| formula | space group | functional | calculated band gap [eV] | experimental value |
|---|---|---|---|---|
| CsLaS$_2$ | R-3m | HSE | 3.32 | - |
| HfZrO$_2$ | Cm | HSE | 0.00 | - |
| Ba$_4$Al$_5$ | P6$_3$/mmc | GGA-PBEsol | 0.00 | - |
| LiBe$_2$AlO$_4$ | R-3m | HSE | 9.02 | - |
| KNaMg2Cl6 | R3 | HSE | 6.32 | - |
| RaBeSe$_2$ | C2/c | HSE | 3.19 | - |
| double perovskite NaBa$_2$IO$_6$ | - | r²SCAN+rVV10 | 3.28 | - |
| Cs$_2$Li$_3$GaO$_4$ | Ibam | r²SCAN | 4.63 | - |
| Sc$_2$CBr$_2$ | R-3m | HSE | 1.37 | - |
| K4Li2BiSb | Pmma | HSE06+D3 | 1.04 | - |
| Sr$_3$GdAl$_8$ | R3m | r²SCAN | 0.00 | - |
| IrZnSn | F-43m | r²SCAN | 0.00 | - |
| PbThSe$_3$ | Pnma | HSE | 1.94 | - |
| Ra$_3$Ac$_4$O$_9$ | R3 | r²SCAN | 2.50 | - |
| Ba$_3$Ti$_2$SnO$_9$ | P-3m1 | HSE | 4.07 | - |
| BaIn$_2$GeTe$_6$ | I422 | HSE | 1.14 | - |
| silver sulfide bromide | R-3c | HSE | 1.67 | Ag3SBr (cubic anti-perovskite, Pm-3m): band gap 0.97 eV (film, photothermal deflection spectroscopy) |
| Rb$_2$Si$_3$B$_2$O$_{10}$ | Cc | HSE | 6.71 | - |
| CuIn$_2$Se$_3$I | Cm | HSE06+D3 | 1.35 | - |
| K$_3$CuO | Pm-3m | HSE | 1.49 | - |
| Rb4Li2BiSb | Pmma | HSE06+D3 | 0.96 | - |
| RbLaV$_2$O$_7$ | Amm2 | HSE | 2.63 | - |
| HgSeSO$_7$ | P2$_1$/c | HSE06+D3 | 3.88 | - |
| Cs$_4$Al$_2$O$_5$ | P-3m1 | HSE | 3.84 | - |
| LaY$_2$O$_3$Br$_3$ | C2/m | r²SCAN | 4.93 | - |
| LiAsTeO6 | P312 | HSE | 4.73 | - |
| Pt3Ga7 | Im-3m | r²SCAN+rVV10 | 0.00 | - |
| yttrium oxyfluoride | P4$_2$22 | r²SCAN | 4.85 | YOF (R-3m): band gap 7.2 eV (powder) |
| BH2 | I41 | r²SCAN+rVV10 | 4.47 | - |
| Cs$_2$Cu$_7$Se$_6$ | R32 | r²SCAN | 0.00 | - |
| beryllium silicate | I-42d | DD-r²SCANH | 10.23 | Be2SiO4 (R-3): band gap 8.5 eV (single crystal, 300 K, estimate from VUV reflection and luminescence excitation spectra) |
| Li$_2$CdCl$_4$ | Imma | r²SCAN+rVV10 | 4.37 | - |